Formula & Space group & System & Theory & Remark & Result & experimental value \\
\hline
HBO2 & P21 & - & DFT (PBEsol) & - & average volume per atom 7 Å3/atom & HBO2 (P21/c): volume = 8.79 Å³/atom (183 K, diffraction) \\
CaIn2Te4 & P4/nbm & temperature: 300 & Boltzmann equation in PET-MAD, on a structure that the potential relaxed and DFT didn't & - & isotropic average of the lattice thermal conductivity κl at room temperature from MLP-based BTE calculations 0.67 W m-1 K-1; lattice thermal conductivity along the most conductive direction at room temperature from the Boltzmann transport equation with a machine-learned potential 1.09 W m-1 K-1; lowest directional lattice thermal conductivity at room temperature from the Boltzmann transport equation with a machine-learning interatomic potential 0.47 W m-1 K-1; ratio of κL along the most conductive direction to that along the least conductive at room temperature (Boltzmann transport, ML interatomic potential) 2.35; orientation-averaged phonon thermal conductivity at room temperature excluding phonon-isotope scattering (BTE with MLIP force constants) 0.68 W m-1 K-1; phonon ⟨Γ/ω⟩ at room temperature (MLIP, BTE) 6.1 % & - \\
RbBiTi2O6 & P4/mmm & - & r2SCAN+rVV10 & without LO-TO splitting & maximum zone-center phonon frequency (no LO-TO splitting) 1009 cm⁻¹ & - \\
rhombohedral cesium tribromogermanate & R3m & - & r2SCAN+rVV10 & - & lowest Γ-point optical vibrational wavenumber 39 cm⁻¹; ω_max(Γ) with LO–TO splitting 208 cm⁻¹; average polar-mode frequency ⟨ω⟩ 68 cm⁻¹ & - \\
Cu3HgTeI3 & C2221 & - & HSE06 hybrid DFT & - & computed band gap 1.8 eV & - \\
defect chalcopyrite HgAl2Se4 & - & - & HSE06 hybrid DFT & - & computed band gap 2.4 eV & - \\
Lu2TeS2 & Immm & - & r2SCAN, of the electrons alone, at long wavelengths & - & index of refraction 2.538; birefringence 0.320 & - \\
1T-HfSe2 & P-3m1 & - & r2SCAN+D4 & - & average volume per atom 26 Å3/atom & - \\
MgWO4 (magnesium wolframate) & I41/a & - & HSE06 hybrid DFT & - & computed Eg^dir 4.51 eV & MgWO4 (P2/c): band gap = 4.95 eV (77 K, excitation threshold of thermally stimulated luminescence) \\
AuSbO4 & Cmmm & - & r2SCAN+rVV10 & - & average volume per atom 14 Å3/atom & - \\
LiRaP & P63/mmc & - & r2SCAN meta-GGA & - & formation energy per atom -1.0 eV atom⁻¹ & - \\
Sb2Te3 (diantimony tritelluride) & C2/m & - & optB86b-vdW & - & average volume per atom 33 Å3/atom & Sb2Te3 (R-3m): volume = 31.97 Å³/atom (302 K, diffraction) \\
ThBiAs & P4/nmm & - & r2SCAN meta-GGA & - & formation energy per atom -1.0 eV atom⁻¹ & - \\
KMoO3F & P21/m & - & r2SCAN meta-GGA & - & electronic dielectric permittivity εel (r2SCAN meta-GGA) 2.94 & - \\
KTl3 & P63/mmc & - & r2SCAN meta-GGA & - & density 7.86 g/cm^3; energy relative to the most stable decomposition products 28 meV per atom; E_coh 1.89 eV atom⁻¹; DOS(EF) 0.49 per eV per atom & - \\
Sb2AsF9 & Ama2 & - & r2SCAN, an upper bound & - & ferroelectric double-well depth 63.9 meV per atom; polarization switching barrier 63.9 meV per atom & - \\
Bi2O2Se & P-3 & - & r2SCAN meta-GGA & - & computed Eg^dir 1.94 eV & - \\
elpasolite Cs2NaLaF6 & Fm-3m & - & r2SCAN meta-GGA & - & formation energy per atom -3.5 eV atom⁻¹ & - \\
TiSnO3 & P-31m & - & r2SCAN meta-GGA & - & computed band gap 2.4 eV & TiSnO3 (R-3): band gap = 1.82 eV (powder, diffuse reflectance) \\
In4SiS4 & Cc & - & HSE06 hybrid DFT & - & computed band gap 1.2 eV & - \\
Zr3ZnC & Pm-3m & - & DFT (PBEsol) & - & average volume per atom 18 Å3/atom & - \\
Bi2TeS2 & R-3m & - & r2SCAN+D3 & - & formation energy per atom -0.3 eV atom⁻¹ & - \\
Li3BiSe3 & R3c & - & r2SCAN+rVV10 & - & pressure coefficient of the mean refractive index 50.41 10⁻³ per GPa; maximum stress-optic coefficient 59.51 per TPa; max. AOFM for longitudinal acoustic waves 268.8 10⁻¹⁵ s³/kg; largest Brillouin scattering figure of merit n⁷p²/ρv 1393.6 10⁻⁹ m² s/kg & - \\
Mn2AuZn & Fm-3m & - & r2SCAN meta-GGA & - & computed band gap 0.0 eV & - \\
AlICl6 & C2 & - & rev-vdW-DF2 & - & formation energy per atom -1.0 eV atom⁻¹ & - \\
Cs2Br5Cl & P21/m & - & r2SCAN+rVV10 with independent particles and HSE06's gap, where absorption reaches 1 per μm & by direct transitions alone, 0.08 eV above the indirect gap & optical absorption edge taken at α = 1 μm⁻¹ 3.45 eV & - \\
Re3As7 & Im-3m & - & DFT (PBEsol) & - & density 10.75 g/cm^3; DOS(EF) 0.63 per eV per atom & - \\
SrPt2B2C & I4/mmm & - & r2SCAN meta-GGA & - & total magnetic moment per atom 0.0 μB/atom & - \\
PdICl & P21/c & - & an independent-particle absorption spectrum (r2SCAN+rVV10, shifted to HSE06's gap) & - & optical absorption edge taken at α = 1 μm⁻¹ 1.79 eV; independent-particle electronic dielectric constant 8.86; variation of the optical absorption onset with polarisation 0.30 eV; computed offset of the absorption edge above Eg 0.01 eV & - \\
Y2PdAl & Fm-3m & - & r2SCAN meta-GGA & - & density 5.65 g/cm^3; E_coh 4.59 eV atom⁻¹; DOS(EF) 0.723 per eV per atom & - \\
K5Ti3O6F5 & P21 & - & r2SCAN meta-GGA & - & electronic dielectric permittivity εel (r2SCAN meta-GGA) 3.24 & - \\
PtAlSi & F-43m & - & r2SCAN meta-GGA & - & minimum plasma energy over polarizations 7.26 eV; solar absorptivity of a planar surface 31 %; LSPR quality factor −ε′/ε″ (λ = 633 nm) 2.46; 633 nm reflectivity 77 %; T_vis (daylight, 10 nm thick film) 75 % & - \\